rigid-ion Morse (force field) predicts that ferric oxide (R-3c, #167) ((0001) biaxial strain, ε = -3%) has a mean atomic volume of 9.2 Å³ per atom. In the lab, unstrained Fe2O3 (C2/c) shows a volume of 10.07 Å³/atom (293 K, diffraction).

r²SCAN gives wurtzite InP (P63mc) (+4.5% uniaxial strain along [0001]) a lowest optical-branch frequency at the BZ center (negative for an imaginary mode) of 57.80 cm-1.

GGA-PBEsol predicts that Li2FeO3 (Cmc2_1, #36) has a calculated minimum direct band gap of 0.277 eV.

GGA-PBEsol gives NaCl-type yttrium monoselenide ((001) biaxial strain, ε = +1.2%) (remark: without LO-TO splitting) a top zone-centre optical mode of 218 cm-1.

HSE06 gives copper tantalum selenide (P-43m, #215) (cell parameters taken from Cu3TaS4) a calculated bandgap energy of 2.48 eV. Measurements on unstrained Cu3TaSe4 (P-43m) find a band gap of 2.43 eV (powder, optical absorption).

PET-OMat-S (machine-learned potential) gives Zr2FePd3 (R-3m) a mean atomic volume of 16.9 Å³ per atom.

GFN1-xTB (tight binding) predicts that Si2GeSn (P3m1, #156) (+2% biaxial strain in (0001), no Poisson relaxation) (remark: without LO-TO splitting) has a top zone-centre optical mode of 358 cm-1.

r2SCAN+D3(BJ)-ATM predicts that ZrTi3O8 (Cmmm, #65) has a harmonic mean of the directional hole effective masses of 2.307 mₑ.

r²SCAN gives Hf2ZrTiO8 (Pmm2) (remark: doubtful: it includes the strain energy of another functional's geometry) a formation enthalpy of -3.66 eV atom⁻¹.

GGA-PBE predicts that TaRu (P4/mmm, #123) ((001) biaxial strain, ε = +1%) has an a-axis length of 3.090 Å, a cell parameter along the c axis of 3.380 Å, a volumetric mass density of 14.51 g/cm³, a mean NN distance of 2.762 Å, a shortest Ta nearest-neighbour distance of 2.762 Å and a first-shell Ta bond distance (max.) of 3.380 Å. Experiment gives unstrained TaRu (L1_0, P4/mmm) a density of 14.83 g/cm³. Experiment gives unstrained TaRu (P4/mmm) a = 3.155, c = 3.206 Å (diffraction).

GGA-PBEsol gives Sr2FeO3F (P4/nmm) (no spin) an E − EFM (reference started ferromagnetic) of 550.2 meV per Fe atom.

GGA-PBEsol gives a 2D form of WReSSe3 (biaxial in-plane strain ε = -1.5%) a calculated bandgap energy of 0.00 eV.

GGA-PBE gives tetragonal BaTiO3 (P4mm) (+2% biaxial strain in the (001) plane, other dimensions held) a strain energy per atom of 11.18 meV atom⁻¹ and an average in-plane normal stress (+ tensile, − compressive) of 6.470 GPa.

MACE-MPA-0 (machine-learned potential) predicts that HfTiTa2O8 (C222, #21) (remark: without LO-TO splitting) has a top zone-centre optical mode of 605 cm-1.

r2SCAN+rVV10 predicts that MoSeTe (Pm) has a near-Fermi-level density of states (DOS, window half-width ≈ 0.4 eV) of 0.323 states/eV per atom.

GGA-PBE gives NiCr2Se4 (Fd-3m, #227) (uniaxially strained by -1.5% along [001]) (remark: doubtful) a volumetric mass density of 5.838 g/cm³, a mean NN distance of 2.380 Å, a shortest Ni nearest-neighbour distance of 2.328 Å, a first-shell Ni bond distance (max.) of 2.328 Å and a mean transverse strain ε_trans of 0.577 %.